DFT results

## Br4CoCr [Cmmm]
PBEsol results
spin polarization ratio near the Fermi energy: 99.98 %
largest local spin magnetic moment μ_spin: 3.112 μB

## bismuth(III) telluride, freestanding sheet, uniaxial strain εxx = +2%, x ∥ shortest lattice vector
HSE06@PBE results
valence band maximum below the vacuum level: 5.62 eV

## 6H-silicon carbide, -0.5% uniaxial strain parallel to [11-20]
PET-MAD-S 1.6 (machine-learned potential) results
atomic volume: 10.3 A^3/atom
lab value: unstrained SiC (6-layer polytype, P63mc): volume = 10.36 Å³/atom (diffraction)

## Ge2O4SnZn [I4mm]
LDA results
elastic stiffness c13: 34.25 GPa
elastic stiffness c33: 104.7 GPa
elastic stiffness c44: 31.95 GPa
Poisson's ratio (Voigt–Reuss–Hill average): 0.335